{"compound": "Mg3N2", "space_group": "R-3c", "method": "DD-RSH-CAM", "theoretical minimum direct band gap [eV]": 2.521, "experiment": "Mg3N2 (Ia-3): band gap = 2.8 eV"}
{"compound": "Sr3In2As4", "space_group": "C2/m", "method": "hybrid DFT (HSE06)", "theoretical bandgap [eV]": 0.79}
{"compound": "Hg6ZnS2Se5", "space_group": "R3m", "system": "+1.12% shear strain between [0001] and [1-100]", "method": "DFT (r2SCAN)", "average distance from each atom to its closest neighbor [Å]": 2.578, "minimum first-shell coordination distance d_min of Zn [Å]": 2.448, "maximum first-shell bond length around zinc [Å]": 2.552}
{"compound": "Ag1 Li1 O4 S1", "space_group": "I-4, no. 82", "method": "DFT-PBEsol", "incompressibility [GPa]": 48}
{"compound": "Ir2 Rh1", "space_group": "I4/mmm, no. 139", "system": "in the RhCu₂ lattice", "method": "DFT (r2SCAN)", "ρ(300 K) [uOhm cm]": 3.2}
{"compound": "Ga2 La1 Zn1", "space_group": "R-3m, no. 166", "method": "AM05", "volume per atom [A^3/atom]": 21.0}
{"compound": "Al4NP2Bi", "space_group": "Pmm2", "system": "on the lattice of Ga4NP2Bi", "method": "N12", "DOS within ~0.2 eV of E_F [states/eV per atom]": 0.323}
{"compound": "Cs4 S1 Se1", "space_group": "R-3m, no. 166", "method": "PET-OMAD-S+D3(BJ) (machine-learned potential)", "volume per atom [A^3/atom]": 42.4}